{"formula": "TaC", "sg": "#194", "case": "NiAs-type input structure", "xc": "LAK", "volume [Å³ per atom]": 12.0, "experiment": "TaC (Fm-3m): volume 11.04 Å³/atom (diffraction)"}
{"formula": "A15 Nb3Si", "sg": "Pm-3n", "case": "+1.6% uniaxial strain along [001]", "xc": "hybrid DFT (HSE06)", "density of states within about 0.2 eV of the Fermi level [states/eV per atom]": 0.789}
{"formula": "NbWMoSe6", "sg": "#8", "xc": "rVV10", "volume [Å³ per atom]": 21.7}
{"formula": "Pt2Au3", "sg": "#139", "xc": "DFT (LDA)", "calculated band gap [eV]": 0.00}
{"formula": "CaMgPt4", "sg": "#216", "case": "at the lattice parameters of CaMgNi4", "xc": "DFT (PBEsol)", "mean distance to the nearest neighbour [Å]": 2.579, "mean distance from the Pt site to its 6 nearest neighbours [Å]": 2.442}
{"formula": "Cs2SnCl2At2", "sg": "#139", "case": "under an applied pressure of 0.5 GPa", "xc": "hybrid DFT (HSE06)", "volume [Å³ per atom]": 43.5}
{"formula": "Fe2CoPd3", "sg": "#10", "xc": "DFT (PBEsol)", "volume [Å³ per atom]": 13.0}
{"formula": "PdTa2Te5Se", "sg": "Cm", "xc": "r2SCAN+rVV10", "density of states within about 0.2 eV of the Fermi level [states/eV per atom]": 0.208}
{"formula": "SrCuMnGe2", "sg": "#5", "xc": "vdW-DF2", "remark": "not the ground state", "density of states within about 0.4 eV of the Fermi level [states/eV per atom]": 0.583, "spin polarisation near the Fermi level [%]": -7.07, "largest spin moment on one atom [μB]": 2.562}
{"formula": "MnCo2In", "sg": "#225", "xc": "HSE12", "remark": "doubtful", "lowest optical phonon at the zone centre (negative if imaginary) [cm⁻¹]": 161.1}
{"formula": "ErNiAs", "sg": "#216", "xc": "PET-OMat-S (machine-learned potential)", "shear modulus (Hill average) [GPa]": 64.25, "Young's modulus (Hill average) [GPa]": 161.9, "elastic constant C11 [GPa]": 211.6, "elastic constant C12 [GPa]": 62.87, "elastic constant C44 [GPa]": 58.26, "Poisson's ratio (Hill average)": 0.260}
{"formula": "MnSnF6", "sg": "#2", "xc": "MACE-MPA-0 (machine-learned potential)", "bulk modulus [GPa]": 27}
{"formula": "Lu2Cu2SrPbS6", "sg": "#38", "case": "uniaxial strain ∥ [100]: +0.75%", "xc": "HISS", "calculated band gap [eV]": 2.92}
{"formula": "TiWCo4Ag2", "sg": "#115", "xc": "DFT (PBEsol)", "density [g/cm³]": 11.12, "mean distance to the nearest neighbour [Å]": 2.555, "lattice constant a [Å]": 3.609, "lattice constant c [Å]": 7.832, "mean distance from the W site to its 12 nearest neighbours [Å]": 2.604}
{"formula": "Sc4SiPS2", "sg": "Cccm", "xc": "DFT (PBEsol)", "formation energy [eV per atom]": -1.60}
{"formula": "Li3CdSc8Ni4", "sg": "I4/mmm", "xc": "vdW-DF3-opt2", "density of states within about 0.4 eV of the Fermi level [states/eV per atom]": 0.872}
{"formula": "ZrTi2N3", "sg": "#139", "xc": "DFT (PBEsol)", "volume [Å³ per atom]": 10.3}
{"formula": "ordered BeAg2Si0.5Ge0.5Te4", "sg": "#38", "xc": "DFT (LDA)", "remark": "doubtful: it includes the strain energy of another functional's geometry", "formation energy [eV per atom]": -0.03}
{"formula": "WTi2S2Te4", "sg": "#156", "xc": "r2SCAN+D3(BJ)", "volume [Å³ per atom]": 24.3}
{"formula": "As3InS6", "sg": "#36", "xc": "hybrid DFT (HSE06)", "calculated smallest direct gap [eV]": 1.883}
{"formula": "Ge7S5SeTe", "sg": "#160", "xc": "hybrid DFT (HSE06)", "calculated smallest direct gap [eV]": 0.950}
{"formula": "Tl5CuO2Te", "sg": "#123", "xc": "SevenNet-0 (machine-learned potential)", "formation energy [eV per atom]": -0.41}
{"formula": "MgPd4Zn2Ga", "sg": "#65", "xc": "DFT (r2SCAN)", "formation energy [eV per atom]": -0.65}
{"formula": "CaCu", "sg": "P63/mmc", "xc": "SevenNet-l3i5 (machine-learned potential)", "shear modulus (Hill average) [GPa]": 8.87, "Young's modulus (Hill average) [GPa]": 23.17, "elastic constant C11 [GPa]": 57.02, "elastic constant C12 [GPa]": 38.49, "elastic constant C13 [GPa]": 7.81, "elastic constant C33 [GPa]": 14.64}
{"formula": "Pt3PdGe4", "sg": "Pm", "xc": "DFT (LDA)", "calculated band gap [eV]": 0.00}
{"formula": "Ba2GaVO6", "sg": "Fm-3m", "xc": "vdW-DF-C09", "formation energy [eV per atom]": -2.96}
{"formula": "Y2Sb", "sg": "#129", "xc": "rMS-RPBEl", "density of states within about 0.2 eV of the Fermi level [states/eV per atom]": 0.771}
{"formula": "TiNi4Au", "sg": "#216", "xc": "optB88-vdW", "formation energy [eV per atom]": -0.33}
{"formula": "PbCO3", "sg": "Pmmn", "xc": "HSE06+BSE", "binding energy of the lowest direct exciton [eV]": 0.815, "energy of the lowest bright exciton [eV]": 4.479, "refractive index at 589 nm with excitons": 2.207, "experiment": "PbCO3 (cerussite, Pnma): refractive index 2.08 (at 589 nm, single listed value)"}
{"formula": "PdNi3", "sg": "#12", "case": "spin-unpolarized", "xc": "DFT (LDA)", "remark": "doubtful: the average over energy may be far from the value at the Fermi level itself, and can even change the other way", "density of states within about 0.2 eV of the Fermi level [states/eV per atom]": 2.937}
{"formula": "NaLiZnS2", "sg": "P3m1", "xc": "DFT (r2SCAN)", "mean electron effective mass [electron masses]": 0.23}
{"formula": "Ti3Mn8Al", "sg": "#156", "xc": "vdW-DF3-opt1", "density of states within about 0.4 eV of the Fermi level [states/eV per atom]": 1.150}